| crystal | space group | system | theory | result | observed |
|---|---|---|---|---|---|
| strontium oxide (SrO) | Cm | - | r2SCAN | crystallographic density Dx 4.50 g/cm³; energy relative to the most stable decomposition products 151 meV atom⁻¹; crystal binding energy relative to isolated atoms 5.14 eV/atom | SrO (Fm-3m): density = 5.02 g/cm³; SrO (cubic, Fm-3m): cohesive energy = 5.2008 eV per atom (0 K) |
| Fe2CoNiSe8 | P2_1/c | - | r²SCAN+rVV10 | atomic volume 16.6 Å^3/atom | - |
| phosphorus oxynitride (PON) | P2_12_12_1 | - | r2SCAN | total magnetic moment per atom 0.00 μB per atom | - |
| W3V4 | I4/mmm | - | r2SCAN | total magnetic moment per atom 0.00 μB per atom | - |
| ZrCaSiO5 | P-1 | - | r2SCAN | atomic volume 12.8 Å^3/atom | - |
| Cs13Ag5F19 | P-1 | - | r2SCAN | atomic volume 24.1 Å^3/atom | - |
| CuCs5As2 | R-3m | - | DD-r²SCANH with spin-orbit coupling | calculated electronic band gap 1.79 eV | - |
| Ni9O8Cl2 | R-3m | - | r2SCAN | atomic volume 10.5 Å^3/atom | - |
| SrCr3O4 | Pm-3n | - | r2SCAN | calculated electronic band gap 1.23 eV | - |
| Pt2Co3Fe3 | P-6m2 | - | r2SCAN | atomic volume 12.6 Å^3/atom | - |
| AgMg2 | Pnma | - | PBE | shear modulus 20 GPa; Young's modulus 53 GPa | - |
| Cu5Fe3S6Cl2 | I-43m | transition: Néel | r²SCAN linear response | T_N^MFA (linear response) 1216 K; Weiss temperature from linear-response exchange parameters -1046 K; magnon bandwidth from linear-response theory 155 meV; magnon velocity vm calculated by the linear-response method 54.1 km/s | - |
| ScP | F-43m | - | HSE06 | atomic volume 26.0 Å^3/atom | ScP (Fm-3m): volume = 18.74 Å³/atom (diffraction) |
| zinc blende ZnS | F-43m | - | G0W0 with the Wannier-Mott model (from r²SCAN) | lowest direct exciton energy (G0W0+BSE) 3.68 eV | - |
| K2W3Mo3Te6 | Pm | - | r²SCAN+rVV10 | crystallographic density Dx 7.54 g/cm³; energy relative to the most stable decomposition products 0 meV atom⁻¹; crystal binding energy relative to isolated atoms 4.77 eV/atom | - |
| stannous fluoride (SnF2) | Fdd2 | - | HSE06+D3 | calculated electronic band gap 4.71 eV | - |
| magnesium cyanamide (MgCN2) | Pnnm | - | r2SCAN | total magnetic moment per atom 0.00 μB per atom | - |
| copper chromite (CuCr2O4) | Fd-3m | - | PBE | total magnetic moment per atom 0.29 μB per atom | CuCr2O4 (spinel): saturation moment per atom = 0.103 μB (4 K) |
| Al2RaTe4 | P4/nbm | - | r²SCAN+rVV10 | atomic volume 36.5 Å^3/atom | - |
| Li4Ba3As4 | Immm | - | HSEsol | calculated Eg^dir 0.58 eV; crystallographic density Dx 4.76 g/cm³; energy relative to the most stable decomposition products -12 meV atom⁻¹ | - |
| SrI2 | Fm-3m | - | PBE | atomic volume 43.7 Å^3/atom | SrI2 (Pbca): volume = 41.18 Å³/atom (diffraction) |
| TaFrCl6 | P6_3mc | - | r2SCAN | electronic dielectric permittivity εel (r2SCAN meta-GGA) 2.65 | - |
| PbRh3Sr2 | R-3m | - | r2SCAN | atomic volume 21.1 Å^3/atom | - |
| IrLiP2 | P6_3/mmc | - | r2SCAN | formation energy per atom -0.64 eV/atom | - |
| B2 TiCo | Pm-3m | wavelength: 633, thickness: 10 | r2SCAN | lowest plasma energy ħω_p over all polarisations 4.73 eV; ratio of the second-largest to the largest principal plasma energy 1; reflectivity at 633 nm 47 %; Q_LSP (−ε′/ε″) at 633 nm 0.00; CIELAB L* 75; a* value 2 | - |
| Ni3MgO6 | R3 | - | r²SCAN+U | maximum local moment m_max 1.58 μB; μ0M 0.25 T; magnetic energy difference ΔE = E_other − EFM (lowest-energy other order) 11 meV per magnetic atom | - |
| CrFeBr6 | Fdd2 | - | r²SCAN+rVV10 | crystallographic density Dx 4.55 g/cm³; energy relative to the most stable decomposition products 1 meV atom⁻¹; crystal binding energy relative to isolated atoms 3.07 eV/atom | - |
| Au3Y | Pm-3m | - | PBE | calculated electronic band gap 0.00 eV | - |
| Mg5CeAs4 | P-3m1 | U: 5, valence: 3 | r²SCAN+U, with Ce³⁺ and U = 5 eV | highest filled 4f level in r2SCAN+U -4.0 eV; position of the lowest unoccupied 4f level (r2SCAN+U) 1.9 eV | - |
| TaCsS5 | P2_1 | - | r²SCAN+rVV10 | crystallographic density Dx 3.80 g/cm³; crystal binding energy relative to isolated atoms 4.36 eV/atom | - |
| Ru3Ba4O10 | Cmce | - | r2SCAN | current spin polarization along the optimal direction 0.0 %; maximum altermagnetic spin splitting 0.00 eV; average AM spin splitting 0.000 eV; E(lowest non-altermagnetic order) − E(lowest altermagnetic order) -71.5 meV per magnetic atom | - |
| Nb3Ba2RbO10 | Cmcm | - | HSE06 | calculated electronic band gap 2.76 eV | - |